DFT results

According to revPBE, AgMo [Cmme] (remark: doubtful: it includes the strain energy of another functional's geometry) has a formation energy of 0.3 eV atom⁻¹. According to PBEsol, trigonal ScInN₂ [P3m1, trigonal] has a formation energy of -0.9 eV atom⁻¹. At the PBEsol level, trigonal MoAlN₂ [P3m1, trigonal] shows a formation energy of -0.7 eV atom⁻¹. According to LDA, MgHg2Te3 [P3m1] has a formation energy of -0.4 eV atom⁻¹. At the MACE-MPA-0+D3(BJ) (machine-learned potential) level, LiO3Br [R3m] shows a formation energy of -0.8 eV atom⁻¹. Experimentally, LiO3Br (phase not stated) has a formation enthalpy of -347 kJ/mol (298 K). According to PBEsol, cubic MgCd₃O₄ [Pm3̄m, cubic] has a formation energy of -1.4 eV atom⁻¹. According to PBEsol, YTe [P-6m2] has a formation energy of -1.4 eV atom⁻¹. According to WC, galena (PbS) [Fm3̄m, cubic] has a formation energy of -0.7 eV atom⁻¹. Experimentally, PbS (Fm-3m) has a formation enthalpy of -100 kJ/mol, or -0.518 eV/atom (298 K). According to PBEsol, trigonal CoRh₂Al₃ [P3̄m1, trigonal] has a formation energy of -0.9 eV atom⁻¹. According to MACE-MPA-0+D3(BJ) (machine-learned potential), rhombohedral ZnCS₃ [R3̄c, rhombohedral] has a formation energy of -0.1 eV atom⁻¹. According to LDA, cubic Sc₄Ag₃Rh [Im3̄m, cubic] has a formation energy of -0.5 eV atom⁻¹. According to PET-OMat-S (machine-learned potential), trigonal HfWC [P3m1, trigonal] has a formation energy of -0.4 eV atom⁻¹. According to PBE, tetragonal NbRuCo₂ [P4/mmm, tetragonal] has a formation energy of -0.2 eV atom⁻¹. At the PBEsol level, cubic MgZn₃O₄ [Pm3̄m, cubic] shows a formation energy of -1.7 eV atom⁻¹. At the PBEsol level, rhombohedral TaWMoC₂ [R3m, rhombohedral] shows a formation energy of -0.2 eV atom⁻¹. At the optB86b-vdW level, rhombohedral W₃Re₂ [R3̄m, rhombohedral] shows a formation energy of 0.1 eV atom⁻¹. According to PBEsol, monoclinic Mg₃CdTe₄ [Cm, monoclinic] has a formation energy of -0.7 eV atom⁻¹. At the PET-OMAD-S (machine-learned potential) level, trigonal InCuS₂ [P3m1, trigonal] shows a formation energy of -0.4 eV atom⁻¹. In experiments on InCuS2 (I-42d), the formation enthalpy is -221.7 kJ/mol. At the revPBE level, tetragonal LaRuSi₃ [I4mm, tetragonal] (remark: doubtful: it includes the strain energy of another functional's geometry) shows a formation energy of -0.7 eV atom⁻¹. At the PBEsol level, cubic Ba₂InNbO₆ [Fm3̄m, cubic] shows a formation energy of -2.8 eV atom⁻¹. At the LDA level, hexagonal LaZn₅ [P6/mmm, hexagonal] shows a formation energy of -0.3 eV atom⁻¹. When it is measured, the formation enthalpy is -188 kJ/mol (give or take 0.039, at 298 K, by solution calorimetry in tin). At the r²SCAN level, tetragonal Hf₂MoNbN₄ [I4̄m2, tetragonal] shows a formation energy of -1.3 eV atom⁻¹. According to LAK, tetragonal Ti₂Cd [I4/mmm, tetragonal] (remark: doubtful: it includes the strain energy of another functional's geometry) has a formation energy of 0.0 eV atom⁻¹. At the MACE-MPA-0 (machine-learned potential) level, tetragonal Ti₂CuIn [I4/mmm, tetragonal] shows a formation energy of -0.1 eV atom⁻¹. At the PET-OMat-S (machine-learned potential) level, ZrW2 [Fd-3m] shows a formation energy of -0.1 eV atom⁻¹. According to vdW-DF-cx, cubic Ca₃NSb [Pm3̄m, cubic] has a formation energy of -1.4 eV atom⁻¹. According to PW91, A15 V₃Au [Pm3̄n, cubic] has a formation energy of -0.1 eV atom⁻¹. At the BLYP+D3(BJ) level, rhombohedral Sr₂PI [R3̄m, rhombohedral] shows a formation energy of -1.9 eV atom⁻¹. According to PBEsol, perovskite Ti₃AlC has a formation energy of -0.6 eV atom⁻¹. According to PBE, hexagonal TiMoCu₂ [P6̄m2, hexagonal] has a formation energy of 0.2 eV atom⁻¹. According to PBEsol, orthorhombic HfFeSi [Pnma, orthorhombic] has a formation energy of -0.9 eV atom⁻¹. According to PBE, hexagonal TiTa₂N₃ [P6̄m2, hexagonal] has a formation energy of -1.5 eV atom⁻¹.